With PET-OMAD-S (machine-learned potential), we obtain for cubic potassium hexabromoselenate [Fm-3m, no. 225] (-1% biaxial strain in the (001) plane) a strain energy per atom of 0.430 meV per atom and an average of the two in-plane principal stresses (tension taken as positive) of -0.229 GPa.
Calculations on a nanosheet of In6TeS5 with PBEsol (remark: doubtful) yield a valence band maximum below the vacuum level of 6.31 eV.
Calculations on InAlPSb [R3m] with HSE06@PBE yield a calculated smallest direct gap of 0.729 eV.
With PBE, we obtain for hcp Ni [P63/mmc] a total magnetic moment per atom of 0.64 μB per atom. Experiment gives Ni (Fm-3m) a saturation moment per atom of 0.616 μB (near 0 K).
Calculations on cubic perovskite CsCdF3 [Pm-3m] with GW (G₀W₀@PBE) yield a calculated smallest direct gap of 7.487 eV.
With PBE, we obtain for B1 zinc(II) oxide an average volume per atom of 10.1 A^3/atom. As measured, ZnO (P63mc) has a volume of 11.80 Å³/atom (diffraction).
With PBEsol, we obtain for trigonal YScInN3 [P3m1, no. 156] (-0.8% biaxial strain in the (10-10) plane) an average volume per atom of 12.5 A^3/atom.
With SevenNet-0 (machine-learned potential), we obtain for tetragonal Ca2MnFeSi2 [P-4m2, no. 115] a lowest zone-centre optic mode frequency (negative when imaginary) of 135.5 cm-1.
With PBE, we obtain for a nanosheet of zirconium ditelluride a lowest zone-centre optic mode frequency (negative when imaginary) of 95.59 cm-1.
Calculations on hexagonal ordered Mo0.5W0.5SSe [P-6m2, no. 187] with PBE+D3(BJ) yield a calculated VBM–CBM gap of 0.81 eV. In the lab, Mo0.5W0.5SSe (alloy, P63/mmc) shows an optical gap of 1.74 eV (nanostructure, UV-Vis absorbance).
Calculations on monoclinic Li5AgCl6 [C2/m, no. 12] (+2% biaxial strain in the (010) plane) with PBE+D3 yield a calculated VBM–CBM gap of 3.73 eV.
With PBEsol, we obtain for trigonal MnFe2Co [P3m1, no. 156] a total magnetic moment per atom of 0.33 μB per atom.
With PBE, we obtain for tetragonal divanadium nitride [P42/mnm, no. 136] (remark: without LO-TO splitting) an ω_max(Γ) of 666 cm-1.
Calculations on monoclinic ordered Hf0.5Zr0.5SnS4 [C2/m, no. 12] with MACE-MPA-0+D3(BJ) (machine-learned potential) yield a formation energy of -1.07 eV per atom.
With PBEsol, we obtain for tetragonal MnFeCo [I4mm, no. 107] (+3.38% shear strain between [100] and [001]) (remark: doubtful) a total magnetic moment per atom of 0.43 μB per atom.
Calculations on a sheet of AlGaCuS4 with optB88-vdW yield a formation energy of -0.77 eV per atom.
With LDA, we obtain for rock-salt SnSe [Fm-3m] (+0.75% uniaxial strain along [001]) a lowest zone-centre optic mode frequency (negative when imaginary) of 41.44 cm-1.
Calculations on tetragonal Sr2ZrNbO6 [P4/mmm, no. 123] (at 16 GPa) with PBE yield an average volume per atom of 12.9 A^3/atom.
With PBEsol, we obtain for MgCdIn4O8 [F-43m] (remark: without LO-TO splitting) an ω_max(Γ) of 610 cm-1.
Calculations on orthorhombic ordered Cd0.8Hg0.2Te [Imm2, no. 44] (+1.5% uniaxial strain along [100], other dimensions held) with r²SCAN yield an average nearest-neighbour interatomic distance of 2.851 Å, a d_min(Cd–first shell) of 2.849 Å and a distance from Cd to its farthest first-shell neighbor of 2.858 Å.
Calculations on tetragonal tantalum tetratelluride [P4/mcc, no. 124] with MACE-MPA-0 (machine-learned potential) yield a G_Hill of 24.34 GPa, a modulus of elasticity (Hill average) of 60.33 GPa, a C11 of 84.14 GPa, a C12 of 29.80 GPa, a C13 of 14.24 GPa and a C33 of 67.84 GPa.
Calculations on orthorhombic TiV [Cmmm, no. 65] with MEAM (force field) yield a relative total energy (P-6m2 phase taken as zero) of -246.2 meV per atom.
Calculations on rhombohedral GaBAsP [R3m, no. 160] (+1.5% uniaxial strain along [1-100], other dimensions held) with rev-vdW-DF2 yield a lowest zone-centre optic mode frequency (negative when imaginary) of 96.85 cm-1.
With SevenNet-l3i5 (machine-learned potential), we obtain for trigonal NiZnInSb [P3m1, no. 156] (+1.5% biaxial strain in the (0001) plane, other dimensions held) a strain energy per atom of 3.986 meV per atom and an average of the two in-plane principal stresses (tension taken as positive) of 2.067 GPa.